{"compound": "PbBr2", "space_group": "P42/mnm", "system": "+0.5% (001) biaxial strain", "method": "GGA-PBEsol", "theoretical min. direct gap [eV]": 2.563, "experiment": "unstrained PbBr2 (Pnma): optical gap = 3.93 eV (8 K, two-photon excitation spectroscopy)"}
{"compound": "gamma-WO3", "system": "under +5.4% shear between [100] and [010]", "method": "GGA-PBE", "theoretical min. direct gap [eV]": 1.359, "experiment": "unstrained WO3 (P21/c): smallest direct gap = 3.5 eV (direct optical gap, photoelectrochemical)"}
{"compound": "MgZn4CdO6", "space_group": "P3m1", "system": "+0.8% (0001) biaxial strain", "method": "HSE06@PBE", "theoretical min. direct gap [eV]": 1.905}
{"compound": "Bi2Sc2SeS3Te2", "system": "sheet", "method": "revPBE", "theoretical min. direct gap [eV]": 0.961}
{"compound": "Zn2As2O7", "space_group": "C2/m", "method": "mBJ", "theoretical min. direct gap [eV]": 4.160}
{"compound": "CuGaSSe", "space_group": "Cc", "system": "-2.4% (100) biaxial strain", "method": "B3LYP", "theoretical min. direct gap [eV]": 1.898, "experiment": "unstrained CuGaSSe (I-42d): band gap = 2.08 eV (experimental value quoted from Samanta)"}
{"compound": "Ge4SSe2Te", "space_group": "Pm", "system": "+1.5% uniaxial strain along [001]", "method": "LDA", "theoretical min. direct gap [eV]": 0.627}
{"compound": "InVO4", "space_group": "P-421m", "method": "PBE0", "theoretical min. direct gap [eV]": 3.225}
{"compound": "SrCeO3", "space_group": "P3m1", "method": "HSE06", "theoretical min. direct gap [eV]": 3.551}
{"compound": "ordered Sn0.125Ge0.125Si0.75", "space_group": "R3m", "system": "pressurized to 2 GPa", "method": "GGA-PBE", "theoretical min. direct gap [eV]": 0.231}
{"compound": "Mg2ZnS3", "space_group": "P-3m1", "method": "PBEsol+U", "theoretical min. direct gap [eV]": 2.209}
{"compound": "Cu2In2S3Se", "space_group": "C2", "system": "-1.5% biaxial strain in the (001) plane", "method": "PBE+D3", "remark": "doubtful: the gap is so narrow that the bands may be crossed or inverted", "theoretical min. direct gap [eV]": 0.039, "experiment": "CuInS1.5Se0.5 (alloy, I-42d): band gap = 1.3 eV (film, spray pyrolysis)"}
{"compound": "YInGeSiO7", "space_group": "P1", "system": "+2% (001) biaxial strain, out-of-plane dimension fixed", "method": "HSE06@PBE", "theoretical min. direct gap [eV]": 4.511}
{"compound": "ordered ZnSe0.5Te0.5", "space_group": "Pmn21", "method": "HSE06+D3(BJ)", "theoretical min. direct gap [eV]": 1.871, "experiment": "ZnSe0.5Te0.5 (alloy, F-43m): band gap = 2.12 eV"}
{"compound": "CsPbSnI5", "space_group": "Fmmm", "method": "HSE06@PBE", "theoretical min. direct gap [eV]": 2.580}
{"compound": "4H-SiC", "system": "+4.5% (0001) biaxial strain, out-of-plane dimension fixed", "method": "r²SCAN", "theoretical min. direct gap [eV]": 3.551, "experiment": "unstrained SiC (3C, F-43m): smallest direct gap = 6.0 eV (298 K)"}
{"compound": "Rb2CaH2Cl2", "space_group": "P4/mmm", "system": "at the lattice parameters of K2CaH2Cl2", "method": "WC", "theoretical min. direct gap [eV]": 3.561}
{"compound": "cubic antiperovskite Na3OCl", "method": "GW (G0W0 from PBEsol)", "theoretical min. direct gap [eV]": 4.406}
{"compound": "Zn2STe", "space_group": "R3m", "method": "HSE06@PBE", "theoretical min. direct gap [eV]": 1.036}
{"compound": "La2O3", "space_group": "P-3m1", "system": "-1.2% biaxial strain in the (10-10) plane", "method": "HSE06@PBE", "theoretical min. direct gap [eV]": 5.789, "experiment": "La2O3 (C-form, Ia-3): optical gap = 5.6 eV (film, onset of strong absorption, UV absorption edge)"}
{"compound": "monoclinic NaOH", "system": "uniaxial strain ∥ [010]: +3%, transverse dimensions constant", "method": "HSE06", "theoretical min. direct gap [eV]": 4.750}
{"compound": "Li2La2Ti3O10", "space_group": "I4/mmm", "system": "at 4 GPa", "method": "GGA-PBEsol", "theoretical min. direct gap [eV]": 2.184, "experiment": "Li2La2Ti3O10 (I4/mmm) at ambient pressure: band gap = 3.64 eV (powder)"}
{"compound": "antifluorite Li2S", "space_group": "Fm-3m", "system": "-1% biaxial strain in the (001) plane", "method": "WC", "theoretical min. direct gap [eV]": 4.152}
{"compound": "BaAl2HfO6", "space_group": "P4/mmm", "method": "WC", "theoretical min. direct gap [eV]": 2.435}
{"compound": "BaSrHfSnO6", "space_group": "F-43m", "method": "SCAN", "theoretical min. direct gap [eV]": 4.830}
{"compound": "MgTe", "space_group": "P63mc", "system": "pressurized to 3 GPa", "method": "GGA-PBE", "theoretical min. direct gap [eV]": 2.682, "experiment": "MgTe (F-43m) at ambient pressure: band gap = 3.5 eV (quoted in the Experimental column of Table 1)"}
{"compound": "HfPI", "space_group": "P3m1", "method": "r2SCAN+rVV10", "theoretical min. direct gap [eV]": 2.340}
{"compound": "NaMgAs", "space_group": "P4/nmm", "system": "-2.25% (001) biaxial strain", "method": "GW (G0W0 from PBE)", "theoretical min. direct gap [eV]": 1.773}
{"compound": "CsNaGeAs2", "space_group": "Ima2", "method": "MS2", "theoretical min. direct gap [eV]": 1.211}
{"compound": "ordered Ge0.5Si0.5O2", "space_group": "Cmmm", "system": "uniaxial strain ε = +2% along [010]", "method": "HSE06", "theoretical min. direct gap [eV]": 4.492}
{"compound": "InSe", "system": "2D form", "method": "GGA-PBE", "theoretical min. direct gap [eV]": 1.480}
{"compound": "Ga3PAs2", "space_group": "P3m1", "method": "GGA-PBEsol", "theoretical min. direct gap [eV]": 0.763}